| crystal | symmetry | case | method | result | observed |
|---|---|---|---|---|---|
| body-centered cubic V | - | - | r2SCAN | elastic modulus C44 16.03 GPa; direction-averaged ωp 8.207 eV; direction-averaged ρλ 3.536 10⁻¹⁶ Ω m²; ν_VRH 0.429; longitudinal acoustic velocity (polycrystalline average) 6.041 km s⁻¹; aggregate shear-wave velocity VS 2.127 km s⁻¹ | C44 = 43.76 GPa (bcc, single crystal, 300 K), plasma energy = 4.92 eV (from infrared Drude fit, optical), Poisson's ratio = 0.36 (bcc), longitudinal speed of sound = 6 km/s (polycrystal, 293 K), transverse speed of sound = 2805 m/s (bcc, polycrystal) |
| defect chalcopyrite HgAl2S4 | - | - | PET-OMAD-S (machine-learned potential) | elastic modulus C44 30.81 GPa; ω_max(Γ) of the simulation cell 445.9 cm⁻¹; ν_VRH 0.263; longitudinal acoustic velocity (polycrystalline average) 4.136 km s⁻¹; aggregate shear-wave velocity VS 2.346 km s⁻¹; Debye temperature ΘD from the average sound velocity 276.8 K | - |
| rock-salt CsF | Fm-3m | at 1 GPa | PBE | elastic modulus C44 7.54 GPa; ν_VRH 0.324; longitudinal acoustic velocity (polycrystalline average) 2.936 km s⁻¹; aggregate shear-wave velocity VS 1.500 km s⁻¹; Debye temperature ΘD from the average sound velocity 166.1 K | CsF (Fm-3m) at ambient pressure: Poisson's ratio = 0.318 (Voigt-Reuss-Hill average of Haussühl's measured elastic constants), Debye temperature = 245 K (from measurements near half the Debye temperature); CsF (rocksalt, Fm-3m) at ambient pressure: C44 = 7.58 GPa |
| graphite (C) | No. 194 | - | rev-vdW-DF2 | elastic modulus C44 2.44 GPa; ν_VRH 0.218 | C44 = 4.5 GPa (graphite, single crystal, 293 K), Poisson's ratio = 0.31 (graphite, polycrystal, 298 K, isotropic graphite, extrapolated to zero porosity) |
| InAlP2 | No. 156 | - | PET-OMAD-S (machine-learned potential) | elastic modulus C44 28.91 GPa; ν_VRH 0.297; Vickers hardness (empirical model) 5.163 GPa; longitudinal acoustic velocity (polycrystalline average) 5.655 km s⁻¹; aggregate shear-wave velocity VS 3.038 km s⁻¹; Debye temperature ΘD from the average sound velocity 356.0 K | - |
| NbP | No. 187 | - | PET-OMAD-S (machine-learned potential) | elastic modulus C44 170.3 GPa; ν_VRH 0.259; longitudinal acoustic velocity (polycrystalline average) 6.849 km s⁻¹; aggregate shear-wave velocity VS 3.908 km s⁻¹; Debye temperature ΘD from the average sound velocity 518.2 K | - |
| RuCuAl2 | P4/mmm | - | PET-OMAD-S (machine-learned potential) | elastic modulus C44 102.0 GPa; ν_VRH 0.272; longitudinal acoustic velocity (polycrystalline average) 6.261 km s⁻¹; aggregate shear-wave velocity VS 3.504 km s⁻¹; Debye temperature ΘD from the average sound velocity 494.0 K | - |
| NbRuSi | No. 216 | - | PBEsol | elastic modulus C44 66.81 GPa; direction-averaged ωp 4.876 eV; direction-averaged ρλ 7.565 10⁻¹⁶ Ω m²; ν_VRH 0.373; longitudinal acoustic velocity (polycrystalline average) 6.077 km s⁻¹; aggregate shear-wave velocity VS 2.735 km s⁻¹ | - |
| InAl2P2As | No. 119 | - | PET-OMat-S+D3(BJ) (machine-learned potential) | elastic modulus C44 49.65 GPa; ν_VRH 0.287; Vickers hardness (empirical model) 5.648 GPa; longitudinal acoustic velocity (polycrystalline average) 5.802 km s⁻¹; aggregate shear-wave velocity VS 3.169 km s⁻¹; Debye temperature ΘD from the average sound velocity 371.5 K | - |
| AlBNAs | No. 160 | - | PET-OMAD-S+D3(BJ) (machine-learned potential) | elastic modulus C44 65.62 GPa; ν_VRH 0.257; longitudinal acoustic velocity (polycrystalline average) 7.946 km s⁻¹; aggregate shear-wave velocity VS 4.544 km s⁻¹; Debye temperature ΘD from the average sound velocity 654.9 K | - |
| Sc2AlC2 | No. 139 | - | PET-OMAD-S (machine-learned potential) | elastic modulus C44 85.09 GPa; ν_VRH 0.193; longitudinal acoustic velocity (polycrystalline average) 8.623 km s⁻¹; aggregate shear-wave velocity VS 5.321 km s⁻¹; Debye temperature ΘD from the average sound velocity 733.5 K | - |
| B1 TaC | - | at p = 2 GPa | PBEsol | elastic modulus C44 183.6 GPa; ν_VRH 0.232; longitudinal acoustic velocity (polycrystalline average) 6.718 km s⁻¹; aggregate shear-wave velocity VS 3.969 km s⁻¹; Debye temperature ΘD from the average sound velocity 590.9 K | TaC (B1, Fm-3m) at ambient pressure: C44 = 190 GPa (single crystal, neutron data); TaC (Fm-3m) at ambient pressure: Debye temperature = 489 K (calorimetric, computed per mole of metal atoms only, low-temperature specific heat); TaC (face centered cubic, Fm-3m) at ambient pressure: Poisson's ratio = 0.24 |